Simulation summary

Calculations on CaThI4 in P3m1 with r2SCAN+rVV10 yield a density of 5.68 g/cm³, an energy above competing phases of 36 meV/atom and a cohesive energy of 3.90 eV/atom.
Calculations on TlFeO2 in I-42d, No. 122 with r2SCAN+U yield a volume of 16.6 Å³/atom.
Calculations on CrVO4 (chromium vanadate) in P4_3, No. 78 with r2SCAN+U yield a net moment of 0.50 μB/atom.
With DFT-HSE06, we obtain for BaSrTc2O6 in P4/mmm, No. 123 a largest atomic moment of 1.57 μB, a magnetisation of 0.00 T and a lead of parallel spins over the best other order of -385 meV per magnetic atom.
Calculations on CaYb2I6 in P42/m with DFT-r2SCAN yield an energy of formation of -1.77 eV/atom.
With DFT-r2SCAN, we obtain for BaIr in Cmcm, No. 63 (no spin) an energy of formation of -0.29 eV/atom.
Calculations on α-strontium phosphate with DD-RSH-CAM with spin-orbit coupling yield a theoretical excess of the least direct gap over the band gap by DD-RSH-CAM of 0.16 eV.
Calculations on Sr2YSbO6 in P21/c with an optimally tuned hybrid with spin-orbit coupling yield a theoretical band gap of 6.69 eV.
With DFT-HSE06, we obtain for 2H-barium nickelate in P6_3/mmc, No. 194 a theoretical band gap of 3.25 eV.
With DFT-PBE, we obtain for Lu2O2(SO4) in C2/c a volume of 11.6 Å³/atom.
Calculations on NbOF3 (niobium oxytrifluoride) in Imm2, No. 44 with r2SCAN+rVV10 yield an energy of formation of -3.22 eV/atom.
Calculations on Ag2TeSe2S in Cc, No. 9 with HSEsol yield a volume of 24.7 Å³/atom.
Calculations on Cu3BS3 in R3c, No. 161 with DFT-HSE06 yield a net moment of 0.00 μB/atom.
With r2SCAN+U, we obtain for SrCrO2 in Cmcm, No. 63 a largest atomic moment of 2.67 μB, a magnetisation of 0.00 T and a lead of parallel spins over the best other order of -406 meV per magnetic atom.
Calculations on BaHgSiTe4 in I-4, No. 82 with HSE06+D3 yield a theoretical band gap of 0.64 eV.
Experimentally, MnO2 (TiO2 type) has a formation enthalpy of -520 kJ/mol. With BEEF-vdW, we obtain for MnO2 (manganese dioxide) in Fd-3m, No. 227 (compare: structure) a formation energy in BEEF-vdW of -1.649 eV per atom, a spread of the formation energy over BEEF-vdW's ensemble of 0.231 eV per atom, a spread of the energy above the lower structure in its try's report of 71 meV per atom and a share of the ensemble in which it lies below the lower structure in its try's report of 27 %.
Calculations on ZrFeSb in Pnma, No. 62 with DFT-r2SCAN yield a density of 8.01 g/cm³, an energy above competing phases of 115 meV/atom, a cohesive energy of 4.73 eV/atom and a states at Fermi level of 0.26 per eV per atom.
With DFT-HSE06, we obtain for BaB2O3F2 in P31m, No. 157 a theoretical band gap of 8.66 eV.
With r2SCAN+rVV10, we obtain for Y(OH)Se·2H2O in Amm2, No. 38 an energy of formation of -1.48 eV/atom.
With DFT-r2SCAN, we obtain for NiFeO2(OH)2 in Fdd2, No. 43 a largest atomic moment of 3.12 μB, a magnetisation of 0.38 T, a size of the spin polarisation at Fermi level of 98 % and a lead of parallel spins over the best other order of -59.5 meV per magnetic atom.
With DFT-r2SCAN, we obtain for LiMnIO6 in P312 a theoretical least direct gap of 2.64 eV.
With DFT-PBE, we obtain for Li5SiN3 in C222_1, No. 20 a net moment of 0.00 μB/atom.
With DFT-r2SCAN, we obtain for Ti3AlN in Pm-3m a density of 4.41 g/cm³, an energy above competing phases of 55 meV/atom, a cohesive energy of 5.52 eV/atom and a states at Fermi level of 0.78 per eV per atom.
Calculations on LiScPdSn in F-43m, No. 216 with DFT-HSE06 yield a theoretical band gap of 0.61 eV.
With DFT-PBE, we obtain for MnSbS2Cl in Pnma, No. 62 a volume of 22.6 Å³/atom.
With DFT-HSE06, we obtain for NbSeBr in P-4m2, No. 115 a theoretical least direct gap of 0.70 eV.
With r2SCAN+U, we obtain for FeReF7 in Cm an energy of formation of -2.35 eV/atom.
Measurements on LiMgP (F-43m) find a band gap of 2.43 eV (optical). With DD-r2SCANH, we obtain for α-LiMgP a theoretical band gap of 2.63 eV.
With HSE06+D3, we obtain for PtBrCl in P2_1, No. 4 a net moment of 0.00 μB/atom.
With r2SCAN+U, we obtain for LiCo6O7 in P1, No. 1 a volume of 11.5 Å³/atom.
With DFT-r2SCAN, we obtain for Rb3AlP2 in Ibam a net moment of 0.00 μB/atom.
With DFT-r2SCAN, we obtain for Sr3Mn2As2F4 in R-3m, No. 166 a density of 4.65 g/cm³ and a cohesive energy of 4.62 eV/atom.